Calculated properties

Within PBE, MgHfSi2O7 (C2) (+1.5% uniaxial deformation along [010]) is found to have a lattice constant a of 6.544 Å, a lattice constant b of 8.620 Å, a lattice constant c of 4.733 Å, a density of 4.753 g/cm³, a mean distance to the nearest neighbour of 1.720 Å and a shortest distance from Hf to its first shell of neighbours of 2.050 Å.
Experiment gives GaP0.2As0.8 (alloy, F-43m) a band gap of 1.67 eV (polycrystal, 1e+17 carriers per cm³, 300 K, direct, electroreflectance). Within PBEsol, Ga5PAs4 (R3m) is found to have a computed smallest direct gap of 0.622 eV.
Within PET-OMAD-S (machine-learned potential), SnSi4C5 (R3m) is found to have an elastic constant C44 of 118.4 GPa.
Within GW (G₀W₀@PBE), Li2SbNbO6 (R-3) is found to have a computed band gap of 4.49 eV.
Within PET-MAD-S 1.6 (machine-learned potential), Sc2Bi2Te3 (R-3m) (remark: doubtful: it includes the strain energy of another functional's geometry) is found to have an energy of formation of -0.28 eV per atom.
MgCd4S5 (I-4) was studied in r2SCAN, where its energy of formation equals -0.97 eV per atom.
Zn3SSeTe (Cm) (-0.8% uniaxial deformation along [010]) was studied in MACE-MPA-0 (machine-learned potential), where its volume equals 24.2 Å³ per atom.
Within PBEsol, GeSc2SeTe3 (Imm2) is found to have a lowest optical phonon at the zone centre (negative if imaginary) of 23.32 cm⁻¹.
Within PBE, Hf3Se4Te2 (P-3m1) (remark: doubtful: it includes the strain energy of another functional's geometry) is found to have an energy of formation of -1.20 eV per atom.
SnSi5C6 (P3m1) was studied in PBEsol, where its energy of formation equals -0.01 eV per atom.
In the lab, NbN (P-6m2) shows a volume of 10.44 Å³/atom (diffraction). WC-type NbN (P-6m2) was studied in rSCAN, where its volume equals 11.0 Å³ per atom.
In experiments on AgGaS2 (I-42d), the shear modulus is 19 GPa, the Young's modulus is 52 GPa, the C11 is 87.9 GPa (tetragonal, single crystal, 298 K), the C12 is 56 GPa (average of published measurements) and the C13 is 59.2 GPa (tetragonal, single crystal, 298 K). Within r2SCAN, chalcopyrite AgGaS2 is found to have a shear modulus (Hill average) of 20.32 GPa, a Young's modulus (Hill average) of 55.51 GPa, an elastic constant C11 of 91.37 GPa, an elastic constant C12 of 60.02 GPa and an elastic constant C13 of 60.32 GPa.